Computed values

| compound | space group | theory | atomic volume [Å3/atom] | observed |
|---|---|---|---|---|
| cubic SrTiO$_3$ | - | DFT (PBE) | 12.2 | volume 11.91 Å³/atom (diffraction) |
| HfZr$_2$TiSO$_7$ | C2 | MACE-MPA-0+D3(BJ) (machine-learned potential) | 14.9 | - |
| SbAs$_3$ | R$\bar{3}$m | DFT (PBE) | 25.4 | - |
| In$_5$GaN$_6$ (indium gallium nitride) | P31m | GFN1-xTB (tight binding) | 16.5 | - |
| hexagonal CsCdBr$_3$ | - | DFT (r2SCAN) | 35.2 | CsCdBr3 (P63mc): volume 34.87 Å³/atom (293 K, diffraction) |
| CuAgBr$_2$ (copper silver bromide) | P$\bar{4}$m2 | GFN1-xTB (tight binding) | 27.8 | - |
| SnZrS$_4$ (tin zirconium sulfide) | P2/m | r2SCAN+rVV10 | 23.1 | - |
| YSc$_3$InN$_5$ (yttrium scandium indium nitride) | Cm | DFT (LDA) | 11.8 | - |
| Co-Ni-Cu compound CoNiCu | I4mm | EAM (force field) | 11.3 | - |
| Mo-Fe compound MoFe | Cmme | DFT (PBEsol) | 13.3 | - |
| 3C-GaP | - | AM05 | 20.5 | volume 20.24 Å³/atom (diffraction) |
| GeSiO4 | P21 | SevenNet-0 (machine-learned potential) | 15.5 | - |
| Sn$_4$S$_5$Te$_2$Se | Cm | MACE-MPA-0 (machine-learned potential) | 27.1 | - |
| ScCu2InO4 | P-3m1 | MACE-MPA-0 (machine-learned potential) | 13.7 | - |
| Ti$_4$Al$_2$CN | P$\bar{3}$m1 | PET-OMAD-S (machine-learned potential) | 13.2 | - |
| Pb$_2$MoWO$_8$ (lead molybdenum tungsten oxide) | I$\bar{4}$ | DFT (PBEsol) | 14.8 | - |
| Sc2Sb2SeTe5 | Cm | MACE-MPA-0+D3(BJ) (machine-learned potential) | 27.2 | - |
| SnGe$_4$STe$_4$ | Cm | PET-OMat-S (machine-learned potential) | 28.1 | - |
| CdHfO3 | C2/m | DFT (PBE) | 14.1 | - |
| face-centered cubic Pd | - | DFT (PBE) | 15.3 | volume 14.75 Å³/atom (diffraction) |
| O3-lithium cobalt dioxide | - | DFT (PBE) | 8.2 | volume 8.06 Å³/atom (diffraction) |
| delafossite CuInO$_2$ | - | PET-OMat-S+D3(BJ) (machine-learned potential) | 13.9 | volume 13.60 Å³/atom (diffraction) |
| ordered Sr$_{0.5}$Ca$_{0.5}$Cd | Fm$\bar{3}$m | DFT (PBE) | 31.1 | - |
| rock salt SrTe | Fm$\bar{3}$m | DFT (PBEsol) | 36.1 | - |